First-principles data

MgPbSSe (R3m), (11-20) face, 4.0 Å film / GGA-PBE / mean distance to the nearest neighbour: 2.543 Å / distance between the film's outermost nuclei: 2.142 Å / shortest distance between two atoms: 2.445 Å
BAl<sub>3</sub>As<sub>4</sub> (Amm2), Ge atom occupying a B lattice site, 1 in 4 / PET-OMAD-S+D3(BJ) (machine-learned potential) / substitution energy: -1.1 eV
CdZnTe<sub>2</sub> (P3m1), (11-20) face, 8.8 Å film / HSE06@PBE / calculated band gap: 2.5 eV
HfZrSi<sub>2</sub> (P2<sub>1</sub>/m), (010) face, 5.7 Å film / GGA-PBE / work function: 3.8 eV
FeAlO<sub>3</sub> (R32) / GGA-PBEsol / largest spin moment on one atom: 3.381 μB
Zr5Bi3As (P63/mcm), neutral Zr vacancy (8-fold site), 36-atom cell, from the pure elements / r²SCAN (remark: doubtful: it includes the strain energy of another functional's geometry) / formation energy: 0.7 eV
Pb<sub>2</sub>SSe (R-3m) / LAK / calculated smallest direct gap: 0.929 eV; vs measured: PbS0.5Se0.5 (alloy, Fm-3m): band gap = 0.33 eV (300 K)
NbMoAl10 (R-3), Ta substituting for Mo, 1 in 4 / SevenNet-l3i5 (machine-learned potential) / substitution energy: 0.4 eV
HfZrS<sub>3</sub>Se (Pm) / rev-vdW-DF2 / calculated smallest direct gap: 0.763 eV
SiGe<sub>3</sub>O<sub>8</sub> (C2) / GGA-PBE / energy of mixing from SiO2 and GeO2 in the P41212 structure: 7.832 meV/atom
SnGe<sub>2</sub>Si<sub>5</sub> (P3m1) / GGA-PBEsol / density of states within about 0.4 eV of the Fermi level: 0.116 states/eV per atom
Ge<sub>5</sub>Si<sub>9</sub> (R3m), neutral missing Ge atom (site 5 of 5), 42-atom cell, Si-rich / GGA-PBE (remark: doubtful: it includes the strain energy of another functional's geometry) / formation energy: 1.9 eV
TaMoCo<sub>2</sub> (Pmmm), (110) face, 6.5 Å film / r²SCAN (remark: doubtful: it includes the strain energy of another functional's geometry) / surface energy: 2.7 J/m2
HfTiO<sub>4</sub> (C2/m), (100) face, 5.0 Å film / PW91 / electron affinity: 3.7 eV
LiGaS2 (I-42d) / GGA-PBE / lattice constant a: 5.635 Å / lattice constant c: 10.45 Å / density: 2.817 g/cm³ / mean distance to the nearest neighbour: 2.353 Å / shortest distance between two atoms: 2.322 Å; vs measured: LiGaS2 (Pna21): density = 2.94 g/cm³ (calculated X-ray density)
BiSbSe<sub>3</sub> (Cc), (010) face, 7.5 Å film / rSCAN / ionization energy: 5.4 eV